First-principles data

PET-OMat-S (machine-learned potential) gives Ag3Y2In3 [P-6m2] a lowest optical phonon at the zone centre (negative if imaginary) of -75.36 cm⁻¹.
PBE gives ordered Hf₀.₂₅Zr₀.₇₅O₂ [Immm, No. 71] a volume of 13 Å³ per atom.
PBEsol predicts that FePd [P3m1] has an energy of formation of 0.1 eV per atom.
HSE06 gives ScZnAlO4 [R3m] a theoretical band gap of 4.2 eV.
PBE predicts that MgZnSSe [Pmm2, No. 25] (uniaxial strain ε = -1% along [001]) has a hole mass (harmonic mean over directions) of 0.444 m_e, an energy relative to the unstrained cell of 0.303 meV/atom and a uniaxial stress, positive in tension of -0.383 GPa.
PBEsol predicts that Ni₃CoB₄ [Pm, No. 6] has a volume of 8 Å³ per atom.
Experiment gives TiO2 (anatase, I41/amd) at ambient pressure an electron mass of 1 m_e (single crystal). MS2 predicts that titanium dioxide [Fd3̄m, No. 227] (at p = 4.5 GPa) has a mean electron mass of 0.95 electron masses.
SevenNet-l3i5 (machine-learned potential) predicts that Ta₃SbS₁₀ [P4mm, No. 99] has a volume of 40 Å³ per atom.
mBJ predicts that NaLaSn₂O₆ [I4̄2m, No. 121] has a theoretical smallest direct gap of 3.299 eV.
PBE predicts that Mn₃ZnN [Pm3̄m, No. 221] (remark: not the ground state; doubtful) has an energy of formation of -0.2 eV per atom.
vdW-DF2 gives CaMn₂Ge₂ [I4/mmm, No. 139] (remark: doubtful: it includes the strain energy of another functional's geometry) an energy of formation of -0.3 eV per atom.
PBE predicts that TiVO4 [I-4m2] (+1.2% uniaxial strain along [001]) has a net moment of 0.2 μB per atom.
PBEsol gives PdNi [P3̄m1, No. 164] ((0001)-plane biaxial strain: -2%) a strain normal to the (0001) plane of 2.015 %.
HSE06@PBE gives CdZn₂SSe₂ [Cm, No. 8] a theoretical band gap of 1.9 eV.
Experiment gives PtAl2 (Fm-3m) a formation enthalpy of -252 kJ/mol (quoted from the de Boer and Pretorius compilations). PBEsol gives platinum dialuminide [P3̄m1, No. 164] an energy of formation of -0.6 eV per atom.
PBE predicts that BaSrCr₂O₆ [Fm3̄m, No. 225] ((001)-plane biaxial strain: +3%) has a net moment of 0.0 μB per atom.
GFN1-xTB (tight binding) predicts that AlGa4As5 [I-4] has a lowest optical phonon at the zone centre (negative if imaginary) of 72.96 cm⁻¹.
HSE06 predicts that ordered Sn₀.₁₂₅Si₀.₃₇₅Ge₀.₅ [Amm2, No. 38] (uniaxially strained by +2.4% along [010], zero transverse strain) has a theoretical band gap of 0.4 eV.
GW (G0W0@PBE) gives FeAsCl [Pmn2₁, No. 31] (at p = 7.5 GPa) a theoretical smallest direct gap of 0.692 eV.
PBEsol+U predicts that lithium manganese phosphate [Pnma, No. 62] (remark: not the ground state) has a net moment of 0.7 μB per atom.
Stillinger-Weber (force field) gives Cd4S3Se [Cm] a volume of 26 Å³ per atom.
rev-vdW-DF2 gives PbSiCSn [R3m, No. 160] (cell parameters taken from GeSiCSn) a mean distance to the nearest neighbour of 2.178 Å and a mean distance from the Pb site to its first shell of neighbours of 2.744 Å.
SevenNet-0+D3(BJ) (machine-learned potential) gives MgIn2O4 [Imma] a volume of 13 Å³ per atom.
PBEsol gives VSiC₂ [P3m1, No. 156] a volume of 11 Å³ per atom.